Computed values

monoclinic CrLaO4 (space group #15); PBEsol (remark: doubtful: it relaxed to a cell whose proportions differ from the given one's by over 8%); net magnetization: 0.17 μ_B/atom
B1-MoN (space group Fm-3m); WC; calculated band gap Eg: 0.00 eV; vs lab value: band gap = 0 eV (B1, a metal, no gap)
Ag3NbSe3Te (space group R3m); HSE06; formation enthalpy: -0.51 eV per atom
rhombohedral Pt2TiZrSi2 (space group #160); RPA@r2SCAN; formation enthalpy: -0.95 eV per atom
orthorhombic PdMo5 (space group #65); WC; N(E) within ~0.2 eV of EF: 0.920 states/eV per atom
orthorhombic CrFCl2 (space group #71), +2% biaxial (001) strain at constant perpendicular cell length; vdW-DF-C09; largest on-site spin moment: 2.882 μ_B; strain energy: 8.884 meV atom⁻¹; half-trace of the in-plane stress tensor (compression negative): 3.826 GPa
orthorhombic GaAl2PAs2 (space group #44), sheared by +2.25% between the [100] and [001] axes; rev-vdW-DF2 (remark: doubtful); CBM effective mass: 0.21 m_e
C4H5NO3 (space group P212121); r2SCAN+D3(BJ); cell volume per atom: 9.0 A^3/atom; vs lab value: volume = 9.60 Å³/atom (295 K, diffraction)
tetragonal NbYO4 (space group #115); TPSS (remark: doubtful); CBM effective mass: 0.64 m_e
tetragonal MoV7 (space group #139); OFR2; N(E) within ~0.2 eV of EF: 1.579 states/eV per atom
TeAsI (space group P3m1); PBEsol+D3(BJ); formation enthalpy: -0.33 eV per atom
paramontroseite VO2 (space group Pnma); PBEsol+DMFT; largest paramagnetic-state d-shell local moment at long times: 0.701 μ_B; largest instantaneous d-shell magnetic moment: 1.586 μ_B; quasiparticle mass enhancement: 2.128
In5PAs3Sb (space group Imm2); r2SCAN; calculated density: 5.414 g/cm3; average nearest-neighbour interatomic distance: 2.649 angstrom; lattice constant a: 4.359 angstrom; length of lattice vector b: 4.359 angstrom; c: 30.72 angstrom; ⟨d⟩ from the In site to its 4 NNs: 2.668 angstrom
rhombohedral Al2In2ScN5 (space group #160); PET-OMat-S (machine-learned potential); bulk modulus: 144 GPa
tetragonal Mo5Nb2 (space group #139), +1.6% uniaxial strain parallel to [110]; PBEsol; cell volume per atom: 16.0 A^3/atom
monoclinic Zr2Cu4Te5S (space group #8), +3% equibiaxial strain in (001); HSE06; maximum distance from S to its first-shell neighbors: 2.576 angstrom; ε⊥ (normal to the (001) plane): -2.093 %
cubic C4H12Br4FeAs (space group #216), sheared by +4.5% between the [001] and [110] axes; LDA; net magnetization: 0.23 μ_B/atom
orthorhombic RuScHf (space group #47); LDA; N(E) within ~0.4 eV of EF: 0.838 states/eV per atom
tetragonal MnS (space group #136); PBEsol (remark: not the ground state); cell volume per atom: 22.1 A^3/atom; vs lab value: MnS (F-43m): volume = 21.95 Å³/atom (diffraction)
trigonal CoLiCs2F6 (space group #164); MS-B86bl; cell volume per atom: 18.9 A^3/atom
orthorhombic Cu2GeS3 (space group #44), +4.5% equibiaxial strain in (100); WC; N(E) within ~0.2 eV of EF: 0.063 states/eV per atom
C5H5NTe3 (space group P-1); LDA (remark: doubtful: it includes the strain energy of another functional's geometry); formation enthalpy: 0.28 eV per atom
monoclinic Zn4SeSTe2 (space group #5); PBEsol; cell volume per atom: 24.1 A^3/atom
Heusler Co2MnSi (space group #225), -0.8% equibiaxial strain in (001); PBEsol; net magnetization: 1.25 μ_B/atom; vs lab value: unstrained Co2MnSi (Fm-3m): saturation moment per atom = 1.27 μB (ground state)
TaPd7 (space group I4/mmm), +1.5% biaxial strain in the (110) plane; EAM (force field); strain energy: 4.708 meV atom⁻¹; half-trace of the in-plane stress tensor (compression negative): 3.252 GPa
orthorhombic PdHf5 (space group #65); r2SCAN; maximum distance from Pd to its first-shell neighbors: 2.964 angstrom
orthorhombic AlTiN2 (space group #51); r2SCAN-L (remark: doubtful: it includes the strain energy of another functional's geometry); relative energy vs. P3m1 ordering: -40.67 meV atom⁻¹
C6H10S2 (space group P21/c), -1.5% biaxial strain in the (001) plane; r2SCAN+rVV10 (remark: doubtful); CBM effective mass: 0.76 m_e
tetragonal CoScC (space group #131), ↑↓↑↓ spin stacking of (110) planes; WC (remark: doubtful); largest on-site spin moment: 0.439 μ_B
Y2Pt3PdGa2 (space group P3m1); HSE06; formation enthalpy: -1.19 eV per atom
PdAl3Bi3 (space group I4mm); PET-MAD-S 1.6 (machine-learned potential) (remark: without LO-TO splitting); highest phonon wavenumber at q = 0 (without LO–TO splitting): 315 cm⁻¹
V2CuGa (space group Ama2); MACE-MPA-0 (machine-learned potential); bulk modulus: 120 GPa